First-principles data

DFT (PBEsol) run on calcite-type zinc carbonate, at a pressure of 10 GPa finished: hole eff. mass (directional harmonic avg.) = 1.605 m_0
rVV10 run on Sn₄C₉Si₃ in P3m1, (0001) biaxial strain, ε∥ = +2.4%, ε⊥ = 0 finished: density of states within about 0.4 eV of the Fermi energy = 0.157 states/eV per atom, elastic strain energy = 14.84 meV per atom, mean biaxial stress (tension positive) = 6.980 GPa
r²SCAN+rVV10 run on cubic double perovskite strontium chromium rhenium oxide, +2.4% equibiaxial strain in (110) (remark: doubtful) finished: density of states within about 0.2 eV of the Fermi energy = 0.558 states/eV per atom
r²SCAN0 run on Al₂SbAs in P-4m2 finished: calculated smallest valence-to-conduction band gap at the same k-point = 2.216 eV
DFT (PBE) run on Sn₂Pb₃S₂Se₃ in R-3m, +1% equibiaxial strain in (10-10) finished: strain along the (10-10) plane normal = -0.862 %
DFT (PBEsol) run on Nb₄C₃Si MAX phase, uniaxially strained by -1% along [0001] finished: uniaxial stress (tension positive) = -1.975 GPa
DFT (PBEsol) run on NiIrSi₄ in R-3m, at a pressure of 2 GPa finished: density of states within about 0.2 eV of the Fermi energy = 0.215 states/eV per atom
PBE+D3(BJ) run on Ga₄Se₃S in P3m1, -2% equibiaxial strain in (0001) finished: strain along the (0001) plane normal = 1.242 %
PW91 run on GaS (gallium(II) sulfide), sheet, -0.8% uniaxial strain along the shortest lattice vector finished: elastic strain energy = 0.498 meV per atom, 2D uniaxial stress σ (positive in tension) = -0.604 N/m
DFT (PBEsol) run on TiHfSiGeTe₈, sheet (remark: doubtful) finished: valence band maximum below the vacuum level = 4.6 eV
DFT (PBEsol) run on Bi₂S₃ (bismuth(III) sulfide), sheet, in-plane strain: +2%, biaxial finished: hole eff. mass (directional harmonic avg.) = 1.013 m_0, elastic strain energy = 6.128 meV per atom, average in-plane stress (tensile positive) = 1.771 N/m
r2SCAN meta-GGA run on Ni in Fm-3m finished: density of states within about 0.2 eV of the Fermi energy = 1.271 states/eV per atom, average vF = 3.461 10⁵ m/s, spin polarization near EF = -78.00 %, G_VRH = 101.8 GPa, isotropic Young's modulus in the Voigt–Reuss–Hill (VRH) scheme = 263.4 GPa, elastic stiffness constant C11 = 299.3 GPa [experiment: shear modulus 80 GPa, Young's modulus 200 GPa (annealed), C11 248.1 GPa (single crystal, 300 K)]